Calculated properties

crystal, symmetry, case, observed, method, remark, result
MoO8P2, C2/m, -, -, r²SCAN+rVV10, -, cell volume per atom 12.0 Å3/atom
Al4CN2O, I-42m, -, -, DFT-r2SCAN, signs depend on the cell's orientation, d14 -2.2 pC/N; d36 -1.9 pC/N
Sr2LaTaN4, Pmn21, at 300 K, -, DFT-r2SCAN, -, "single-grain lattice thermal conductivity κl (a axis, 100 nm grain) 4.7 W m⁻¹ K⁻¹; b-axis lattice thermal conductivity of a single 100 nm grain 3.0 W m⁻¹ K⁻¹; c-axis κph within one 100 nm crystallite 6.1 W m⁻¹ K⁻¹"
takedaite (B2Ca3O6), -, -, -, DFT-r2SCAN, -, electron-phonon contribution to the band gap temperature coefficient at 300 K (fixed lattice) -0.93 meV/K; zero-point vibrational correction to the bandgap without lattice expansion -638 meV; fixed-lattice el-ph ΔEg(300 K) including ZPR -784 meV
AsPSiZn, I212121, -, -, HSE06 + spin-orbit coupling, -, intrinsic carrier concentration at 900 K 1.1e+15 per cm³
zirconium nickel phosphide (ZrNi2P2), I4/mmm, -, -, DFT-r2SCAN, -, root-mean-square displacement of Zr along one axis at 298 K 0.082 Å; root-mean-square displacement of Ni along one axis at 298 K 0.084 Å; root-mean-square displacement of P along one axis at 298 K 0.073 Å
rock-salt IRb, Fm-3m, -, "IRb (Fm-3m): highest zone-centre phonon = 76 cm⁻¹ (film, far-infrared transmission)", r²SCAN+rVV10, without LO-TO splitting, top zone-centre optical mode 82 cm⁻¹
CdAs2, I4122, -, "electronic permittivity = 10 (high-frequency reflectivity), static permittivity = 17 (in the basal plane, 295 K, far-infrared reflectivity)", DFT-r2SCAN, -, average electronic dielectric constant 12.50; average total dielectric constant (electronic + ionic) 17.7; mean energy ⟨ħω⟩ of the polar phonon modes 14 meV; mean phonon energy 18 meV
calcium yttrium rhodium oxide (Ca3YRhO6), R-3c, temp. 300 K, -, DFT-r2SCAN, -, "κL,a 2.6 W m⁻¹ K⁻¹; phonon thermal conductivity along b 2.6 W m⁻¹ K⁻¹; lattice thermal conductivity along the c axis 5.4 W m⁻¹ K⁻¹"
strontium mercury oxide (SrHgO2), R-3m, -, -, DFT-r2SCAN, -, isochoric specific heat capacity (298 K) 0.267 J g⁻¹ K⁻¹
Cd4F6O, P42/nmc, -, -, DFT-r2SCAN, -, wavenumber of the highest-lying longitudinal polar phonon 513 cm⁻¹
Gd(SeO3)Cl, Pnma, at 300 K, -, DFT-r2SCAN, -, median group velocity of heat-carrying phonons along the direction of highest thermal conductivity 2.2 km/s; median relaxation time of heat-carrying phonons along the highest-κ direction 5.6 ps
thallium copper hafnium selenide (TlCuHfSe3), Cmcm, -, -, HSE06 + spin-orbit coupling, -, intrinsic Seebeck coefficient at 600 K with DOS scattering 666 μV/K; intrinsic Seebeck coefficient at 900 K with DOS scattering 464 μV/K
HfB12, Fm-3m, -, -, PBEsol + spin-orbit coupling, -, bulk resistivity at room temperature 20.0 micro-ohm cm
LaZnSn intermetallic, P63/mmc, -, -, DFT-r2SCAN, without LO-TO splitting, top zone-centre optical mode 185 cm⁻¹
InNOZn, Pmc21, -, -, DFT-r2SCAN, -, isochoric specific heat capacity (298 K) 0.379 J g⁻¹ K⁻¹